First-principles data

When Pt2Mo-type Ni₂V (+1.5% uniaxial strain along [100]) is calculated with MEAM (force field), the volume per atom is 12.2 Å³ per atom. Measurements on unstrained Ni2V (Immm) find a volume of 11.57 Å³/atom (diffraction).

When GeTe₂ in No. 136 is calculated with WC, the volume per atom is 29.7 Å³ per atom.

We ran MACE-MPA-0+D3(BJ) (machine-learned potential) on AlBN2 in P-6m2 (at 1 GPa) and found that its volume per atom is 11.1 Å³ per atom.

When MoW₂O₉ in No. 164 (-0.8% uniaxial strain along [0001]) is calculated with GGA-PBEsol, the volume per atom is 13.7 Å³ per atom.

When AlNiCo₂ in No. 187 is calculated with MACE-MPA-0 (machine-learned potential), the volume per atom is 11.6 Å³ per atom.

We ran LDA on Ta₂TiSi₆ in No. 21 (-1% uniaxial strain along [010]) and found that its volume per atom is 13.8 Å³ per atom.

We ran PBEsol+D3(BJ) on ordered Si₀.₅Ge₀.₅O₂ in No. 109 (-1% uniaxial strain along [001]) and found that its volume per atom is 8.6 Å³ per atom.

When cubic perovskite TiCaO₃ (at 3 GPa) is calculated with PET-OMAD-S (machine-learned potential), the volume per atom is 11.1 Å³ per atom. As measured, TiCaO3 (Pnma) at ambient pressure has a volume of 11.18 Å³/atom (diffraction).

When BiSbSeTe₂ in No. 160 (+1.5% biaxial strain in the (0001) plane) is calculated with PBE+D3(BJ), the volume per atom is 31.1 Å³ per atom.

When GaTlTe₂ in No. 140 is calculated with MACE-MPA-0 (machine-learned potential), the volume per atom is 32.6 Å³ per atom. In the lab, GaTlTe2 (I4/mcm) shows a volume of 30.48 Å³/atom (diffraction).

When Al₅AuW₂ in No. 123 (at 15 GPa) is calculated with PET-OMAD-S (machine-learned potential), the volume per atom is 14.1 Å³ per atom.

We ran PET-MAD-S 1.6 (machine-learned potential) on Mo₃NbAs₄ in No. 6 and found that its volume per atom is 16.8 Å³ per atom.

We ran PBE+D3(BJ) on BeF₂ in No. 72 and found that its volume per atom is 11.5 Å³ per atom. As measured, BeF2 (P6222) has a volume of 12.43 Å³/atom (diffraction).

We ran GFN1-xTB (tight binding) on AlB3P4 in P-43m (+1.5% uniaxial strain along [111]) and found that its volume per atom is 14.5 Å³ per atom.

When ordered Zr₀.₅Ti₀.₅Si₂ in No. 22 is calculated with GGA-PBE, the volume per atom is 15.5 Å³ per atom.

We ran GGA-PBEsol on ordered W₀.₈Mo₀.₂N in No. 187 (-2% biaxial strain in the (0001) plane) and found that its volume per atom is 9.8 Å³ per atom.